formula & space group & system & observed & theory & remark & result \\
\hline
Fe4AsPCl2 & P4mm & - & - & LDA & - & magnetic moment per atom 1.09 μB/atom \\
Ni₄FeRu₃ & R-3m & - & - & RPBE & - & magnetic moment per atom 0.60 μB/atom \\
WGa₄ & Immm & - & - & PET-OMat-S (machine-learned potential) & without LO-TO splitting & ω_max(Γ) 299 1/cm \\
B₂NP & R3m & uniaxial strain ∥ [0001]: +2.4% & - & PBEsol & - & V/N 8.9 Å3/atom \\
TaTe₄ & P4/mcc & - & - & PBEsol & doubtful: differences from other cells or methods may come from unequal k-meshes, smearings or other settings & elastic stiffness coefficient c44 11.08 GPa \\
ZnN4H8Br2 & C2/m & - & - & PET-MAD-S 1.6 (machine-learned potential) & - & bulk modulus K 24 GPa \\
LaPt₂GeSn & Pmm2 & uniaxial strain ∥ [001]: +3% & - & PET-OMat-S (machine-learned potential) & - & V/N 21.5 Å3/atom \\
MnTe & Fm-3m & - & MnTe (F-43m): highest zone-centre phonon = 190 cm⁻¹ (film, 17 K, Raman scattering) & r²SCAN & doubtful; without LO-TO splitting & ω_max(Γ) 109 1/cm \\